First-principles data

As measured, Au (Fm-3m) has a volume of 16.88 Å³/atom (293 K, diffraction).
Q: What does PET-OMAD-S (machine-learned potential) give for gold (Au) in Fm-3m?
A: The atomic volume is 16.9 Å3/atom.

Task: estimate the revPBE+D3(BJ) result for LaAgZn in P-6m2 (uniaxially strained by +2% along [11-20]).
Answer: atomic volume 22.3 Å3/atom

Q: What does PBEsol give for PdNi in Imma?
A: The atomic volume is 12.7 Å3/atom.

When BN (F-43m) at ambient pressure is measured, the volume is 5.91 Å³/atom (diffraction).
Task: estimate the GFN1-xTB (tight binding) result for c-boron nitride (at a pressure of 6 GPa).
Answer: atomic volume 5.8 Å3/atom

Measurements on unstrained Fe3Ga (Pm-3m) find a volume of 12.67 Å³/atom (diffraction).
Task: estimate the PET-OMat-S (machine-learned potential) result for L12 Fe3Ga in Pm-3m (+1.5% uniaxial strain along [001]).
Answer: atomic volume 12.2 Å3/atom

Q: What does SevenNet-l3i5+D3(BJ) (machine-learned potential) give for MgSn3Cd2O6 in P4mm?
A: The atomic volume is 15.7 Å3/atom.

Task: estimate the PBE result for HfSnSe4 in R-3m.
Answer: atomic volume 25.4 Å3/atom

Q: What does PBEsol give for MnCoAsBr in P3m1 (at a pressure of 4 GPa)?
A: The atomic volume is 15.3 Å3/atom.

Q: What does r2SCAN give for titanium monosilicide (TiSi) in Cmmm (+1.5% equibiaxial strain in (001))?
A: The atomic volume is 14.7 Å3/atom.

Q: What does MACE-MPA-0 (machine-learned potential) give for ordered In0.4Ga0.6P in R3m?
A: The atomic volume is 23.2 Å3/atom.

Q: What does RPBE give for AuBiIn in F-43m?
A: The atomic volume is 28.3 Å3/atom.

Q: What does PBE+D3(BJ) give for Sn4S3Se3Te2 in Pm?
A: The atomic volume is 25.8 Å3/atom.